formula  symmetry  case  functional  remark  result  experiment
rock-salt potassium fluoride  -  -  WC  doubtful  directionally averaged hole effective mass (harmonic mean) 2.729 m_0  -
cesium nitride CsN2  I4/mmm, no. 139  -  r2SCAN  -  mean atomic volume 25.8 Å^3/atom  -
Sn2CdSeTe2  P3m1, no. 156  cell parameters taken from Sn2GeSeTe2  PET-OMat-S (machine-learned potential)  without LO-TO splitting  highest phonon wavenumber at q = 0 (without LO–TO splitting) 141 cm-1  -
lanthanum cadmium titanium oxide La2CdTiO6  Fm-3m, no. 225  -  TPSS  doubtful: it includes the strain energy of another functional's geometry  formation energy -2.71 eV/atom  -
sodium silver oxide Na3AgO  Pm-3m, no. 221  -2.4% equibiaxial strain in (001)  MACE-MPA-0 (machine-learned potential)  without LO-TO splitting  highest phonon wavenumber at q = 0 (without LO–TO splitting) 327 cm-1  -
α-B  R-3m  +2.4% shear strain between [1-100] and [0001]  WC  -  directionally averaged hole effective mass (harmonic mean) 0.281 m_0  unstrained B (β-rhombohedral, R-3m): hole mass = 1.8 m_e
rubidium cadmium fluoride  Pm-3m, no. 221  -  GW (G0W0 from PBE)  -  calculated bandgap 5.96 eV  -
Ta-W-Co compound TaWCo6  P4/mmm, no. 123  -1.2% equibiaxial strain in (001)  PBEsol  -  strain component in the direction normal to (001) 1.123 %  -
magnesium orthosilicate  P-3m1, no. 164  under uniaxial strain of -1% in the [0001] direction  PBEsol  -  calculated lowest direct bandgap 4.738 eV  unstrained Mg2SiO4 (forsterite, Pnma): band gap = 8.8 eV
wurtzite indium antimonide  P6_3mc, no. 186  under uniaxial strain of -1.5% in the [1-100] direction  PBEsol  -  strain energy 1.269 meV/atom; uniaxial tensile stress (negative in compression) -0.819 GPa  -
BaTeSe  Fmmm, no. 69  +0.5% equibiaxial strain in (010)  vdW-DF  -  strain energy 0.457 meV/atom; mean in-plane stress (negative in compression) 0.379 GPa  -
tungsten molybdenum rhenium sulfide WMo2ReS8  Pmm2, no. 25  -  GFN1-xTB (tight binding)  doubtful: it relaxed to a cell whose proportions differ from the given one's by over 8%  density of states within about 0.4 eV of the Fermi energy 0.234 states/eV per atom; GH 22.82 GPa; Young's modulus (Voigt–Reuss–Hill average) 59.99 GPa; polycrystalline Poisson's ratio ν (Hill average) 0.315  -
ordered SnGePI0.5Br0.5  -  2D sheet, biaxially strained in plane by -0.75%  PBEsol  -  mean nearest-neighbor separation 2.602 Å; z_max − z_min of the atomic positions 9.201 Å; shortest P nearest-neighbour distance 2.386 Å; d_max from P to its first coordination shell 2.701 Å  -
alpha-LiAlO2  R-3m  -2.4% biaxial strain in the (0001) plane  PBEsol+D3  -  mean atomic volume 7.6 Å^3/atom  unstrained LiAlO2 (P41212): volume = 10.52 Å³/atom (diffraction)
ordered Mg0.5Zn0.5F2  P-42_1m, no. 113  +1% equibiaxial strain in (001)  PBE  -  strain energy 0.827 meV/atom; mean in-plane stress (negative in compression) 1.406 GPa  -
ordered Sn0.4Ge0.6Te  C2/m, no. 12  shear strain of +1.2% between the [100] and [010] directions  PBE  -  calculated lowest direct bandgap 0.183 eV  -
WC-type niobium nitride  -  cell parameters taken from WN  PET-MAD-S 1.6 (machine-learned potential)  -  min. optical phonon freq. at Γ (imag. as negative) 566.2 cm-1  -
ordered Cd0.5Hg0.5Te  P3m1, no. 156  +1% equibiaxial strain in (0001)  HSE06  -  calculated bandgap 0.36 eV  -
cubic perovskite BaRuO3  Pm-3m  -  PBEsol  -  net magnetic moment μ 0.22 μ_B/atom  saturation moment per atom = 0.16 μB (3C cubic perovskite)
BaPbZr2O6  Pmm2  -  vdW-DF  -  mean atomic volume 15.6 Å^3/atom  -
AlBN2  P-6m2  -  rev-vdW-DF2  -  unit cell dimension a 2.884 Å; lattice parameter c 6.341 Å; crystal density 2.393 g/cm3; mean nearest-neighbor separation 1.665 Å  -
Li2NiAlO4  C2/m  -3% biaxial strain in the (001) plane  PBEsol  -  unit cell dimension a 9.325 Å; lattice parameter b 2.755 Å; lattice parameter c 4.949 Å; crystal density 4.322 g/cm3; mean nearest-neighbor separation 1.929 Å; shortest Al nearest-neighbour distance 1.888 Å  -
hafnium disulfide  -  2D sheet, biaxially strained in plane by +0.75%  SevenNet-0 (machine-learned potential)  -  strain energy 1.122 meV/atom; mean in-plane 2D stress (positive = tensile) 0.617 N/m  -
In3PSb2  P3m1, no. 156  -  PBEsol  -  formation energy -0.07 eV/atom  -
lead(II) bromide  Cmce, no. 64  biaxially strained by +3% in the (001) plane, cell otherwise fixed  r2SCAN+rVV10  without LO-TO splitting  highest phonon wavenumber at q = 0 (without LO–TO splitting) 135 cm-1  -
Mo4S3Se2Te3  Pm  +2% biaxial strain in the (001) plane  PBE+D3(BJ)  -  mean atomic volume 21.1 Å^3/atom  -
Mg4TeSe3  R3m  -3% biaxial strain in the (0001) plane  SevenNet-0 (machine-learned potential)  -  mean atomic volume 27.5 Å^3/atom  -
Ag-Pt-Ni compound Ag2PtNi  P3m1, no. 156  -  PBE  -  density of states within about 0.2 eV of the Fermi energy 0.992 states/eV per atom; avg. Fermi velocity vF 3.148 10⁵ m/s; spin polarization ratio near the Fermi energy -59.77 %; largest on-site spin moment 0.695 Bohr magnetons; isotropically averaged Drude plasma energy 5.475 eV; ab-plane unscreened plasma frequency 5.879 eV  -
fcc nickel  -  -  PBE  -  single-crystal elastic constant C12 160.1 GPa; single-crystal elastic constant C44 131.1 GPa; largest on-site spin moment 0.721 Bohr magnetons  C12 = 151 GPa, C44 = 125 GPa (cubic, single crystal, 298 K), ordered moment = 0.6 μB (fcc, for Ni, 0 K, neutron diffraction)
ordered Zn0.5Hg0.5Se0.5Te0.5  Pmm2, no. 25  +1.5% equibiaxial strain in (001)  Stillinger-Weber (force field)  -  strain energy 2.390 meV/atom; mean in-plane stress (negative in compression) 0.899 GPa  -
GeCSe4  Cc  +1.12% shear strain between [100] and [010]  PBE  -  strain energy 0.151 meV/atom; stress in shear 0.156 GPa  -
FeS  P4/nmm  -0.8% biaxial strain in the (001) plane  PBE+D3(BJ)  -  mean atomic volume 15.5 Å^3/atom  unstrained FeS (P4/nmm): volume = 16.98 Å³/atom (diffraction)